Computed values

Fe₃CoNi₂ in Cmmm / DFT (r2SCAN) / volume: 11.4 Å³ per atom
Ti₄AlC₃ in P6₃/mmc / DFT (r2SCAN) / states at the Fermi level per eV per atom of its element (Ti 3d): 0.39 / states at the Fermi level per eV per atom of its element (Al 3p): 0.14 / states at the Fermi level per eV per atom of its element (C 2p): 0.028
Cs₂CrVS₄ in Fddd / r²SCAN+rVV10 / magnetisation: 0.25 T
LaPt2GaAl in P4/nmm / DFT (r2SCAN) (remark: elastically unstable) / density: 10.6 g/cm³
K₂Cu₃PdF₁₂ in C2 / r²SCAN+U / energy above hull: 38 meV/atom / density: 3.62 g/cm³
Sr-åkermanite (distrontium magnesium disilicate) in P4̄2₁m / DFT (r2SCAN) / gap slope with pressure: 53.3 meV/GPa / calculated gap slope with log volume: -5.04 eV / calculated least direct gap slope with log volume: -5.06 eV / hydrostatic bulk modulus: 94.5 GPa [experiment: bulk modulus = 107 GPa (high-pressure synchrotron X-ray diffraction)]
ZrRh₂Ir in P4/mmm / DFT (r2SCAN) / states at the Fermi level per eV per atom of its element (Zr 4d): 0.51 / states at the Fermi level per eV per atom of its element (Rh 4d): 0.60 / states at the Fermi level per eV per atom of its element (Ir 5d): 0.70
CaRu₄P₃ in P4/mmm / DFT (r2SCAN) / formation energy: -0.76 eV per atom
PaSbS₄ in C2/m / r²SCAN+rVV10 / field gradient Vzz (Pa): 28.1 ×10²¹ V/m² / field gradient's asymmetry (Pa): 0.13 / field gradient Vzz (Sb): 5.50 ×10²¹ V/m² / field gradient's asymmetry (Sb): 0.40 / quadrupole coupling size (Sb): 72.2 MHz / highest NQR line (Sb): 21.0 MHz
CsNp₂F₈ in C2/m / r²SCAN+U / net magnetic moment: 0.64 μB per atom
CsMnSeBr₆ in P1 / r²SCAN+U+rVV10 / mean electron effective mass: 1.00 electron masses
Ca₃NiGa₃ in C2/m / DFT (r2SCAN) / absorption of a small sphere in water (400 to 700 nm): 28 μm²/μm³ / absorption of a small sphere in water (700 to 1350 nm): 4.8 μm²/μm³
Ca2PbGeCl8 in P2/m / r²SCAN+rVV10 / volume: 27.8 Å³ per atom
Sc2TiSi2 in P4/mbm / DFT (r2SCAN) / largest spin moment within a sphere: 1.22 μB / best other order less best altermagnet: -127 meV per magnetic atom
AgCuCdGeSe₄ in I4̄ / r²SCAN+rVV10 / hole mass (in the ab plane): 0.68 m_e / hole mass (along c): 0.64 m_e
LiLaAmSbO₆ in P1̄ / DFT (r2SCAN) / hole mass (at 4° from the normal to the ab plane): 8.8 m_e / hole mass (at 5° from a): 30 m_e